Calculated properties

DFT-HSE06 run on Ag-Cu-Al compound AgCu2Al (Pmmn), (100)-oriented surface, d_slab = 6.4 Å (remark: doubtful) finished: DOS near E_F (about ±0.2 eV) = 0.347 states/eV per atom
DFT (LDA) run on indium aluminum arsenide In3Al2As5 (C2/m), neutral In vacancy (site 2 of 2), 30 atoms per supercell finished: DOS near E_F (about ±0.4 eV) = 0.512 states/eV per atom
DFT-r2SCAN run on potassium gold oxide KAuO2 (Cmcm), neutral K vacancy, 48-atom supercell, elemental reference states finished: defect formation enthalpy ΔH_f = 4.05 eV
DFT-PBEsol run on nickel aluminum boride NiAl2B2 (P4/mbm) finished: formation energy per atom = -0.20 eV/atom
r2SCAN+rVV10 run on V-W compound VW8 (I4/mmm), (110)-oriented surface, d_slab = 6.6 Å finished: surface energy γ = 3.94 J/m2
DFT-HSE06 run on CsF6I (R-3) finished: formation energy per atom = -1.93 eV/atom
DFT-PBEsol run on barium sulfide BaS (P63/mmc) finished: atomic volume = 31.1 Å³ per atom; vs observed: BaS (Fm-3m): volume 32.58 Å³/atom (diffraction)
DFT-PBEsol run on LaCoZn (P-62m) finished: atomic volume = 18.3 Å³ per atom
SevenNet-0 (machine-learned potential) run on ZrCrB (P4/nmm) finished: atomic volume = 13.0 Å³ per atom
DFT-PBEsol run on Ge7Ni8Si (R3) finished: atomic volume = 12.5 Å³ per atom
rev-vdW-DF2 run on SrRhGa3 (I4mm), neutral Rh vacancy, 25-atom cell, from the pure elements (remark: doubtful: it includes the strain energy of another functional's geometry) finished: defect formation enthalpy ΔH_f = 1.37 eV
DFT-HSE06 run on Fe2CoPdNi2, (100) film, about 11 Å thick (on the ordered crystal's own axes), with Au for the outermost Ni finished: DOS near E_F (about ±0.2 eV) = 0.352 states/eV per atom, DOS spin polarization near E_F = -40.14 %, maximum spin magnetic moment on a single atom = 3.350 μB
DFT-HSE06 run on CuHg2BSe3S (P1) (remark: doubtful: it includes the strain energy of another functional's geometry) finished: energy of mixing ΔE_mix (reference states: CuHg2BS4 and CuHg2BSe4, both in space group I-4) = -0.133 meV/atom
DFT-PBEsol run on BaAgSbSe3 (P21/m) finished: conduction-band effective mass = 0.26 m_0
DFT-r2SCAN run on CaMgSn (Pnma) finished: DOS near E_F (about ±0.4 eV) = 0.126 states/eV per atom
r2SCAN+D3(BJ)-ATM run on As4BeGe2Zn(100) surface (I-4), d_slab = 13.8 Å finished: computed electronic band gap = 0.99 eV
r2SCAN+D3(BJ)-ATM run on indium gallium aluminum phosphide In2GaAl3P6 (C2), neutral P vacancy (next to 2 Al and 2 In), 36-atom supercell, elemental reference states finished: defect formation enthalpy ΔH_f = 3.34 eV
PET-OMat-S (machine-learned potential) run on Ba4Cu4Co2O4Se3S (Amm2) (remark: doubtful: it relaxed to a cell whose proportions differ from the given one's by over 8%) finished: atomic volume = 18.6 Å³ per atom
DFT-PBEsol run on barium rhodium bismuth oxide Ba3Rh2BiO9 (P-3m1), neutral interstitial Bi, 30-atom supercell, elemental reference states finished: defect formation enthalpy ΔH_f = 3.01 eV
DFT-r2SCAN run on Cd3Hg2STe4 (R3m) (remark: doubtful: the gap is so narrow that the bands may be inverted) finished: conduction-band effective mass = 0.03 m_0
BEEF-vdW run on Sr-Zn-Sn compound SrZnSn2 (P21/m) finished: computed electronic band gap = 0.00 eV
DFT-r2SCAN run on rubidium yttrium scandium sulfide Rb2YScS4, (11-20)-oriented film, approx. thickness 8 Å, K instead of the outermost Rb finished: computed electronic band gap = 2.52 eV
r2SCAN+D3(BJ) run on SSe3Sn2 (Cm) finished: computed electronic band gap = 1.04 eV
BLYP run on tin titanium oxide Sn2TiO4 (P42/mbc), Pd incorporated on the Sn sublattice, 1/8 substitution finished: total magnetization of the cell = 0.000 μB, maximum spin magnetic moment on a single atom = 0.000 μB